## CaF2 [Fm-3m]
r2SCAN+rVV10 results
volume: 13.2 Å³ per atom
observed: volume = 13.59 Å³/atom (diffraction)

## clathrate-I Ge15P8Te4
r2SCAN+rVV10 results
shear modulus: 56 GPa
Young's modulus: 138 GPa

## Zr9S2 [I4_1/amd], (211) facet
r²SCAN results
surface energy: 1.67 J/m²

## AgAu2Sc2InO6 [C2/m]
r²SCAN results
remark: with spin-orbit coupling
energy above competing phases: 36 meV/atom

## NbNiSn [F-43m]
r²SCAN results
shear modulus: 70 GPa
Young's modulus: 183 GPa

## CdAlBS4 [I-4], (103) surface
r2SCAN+rVV10 results
surface energy: 0.64 J/m²

## Sr2N [R-3m], (0001) surface
r2SCAN+rVV10 results
work function: 3.39 eV

## HfTa2C2 [Fddd], (013) facet
r²SCAN results
work function: 3.64 eV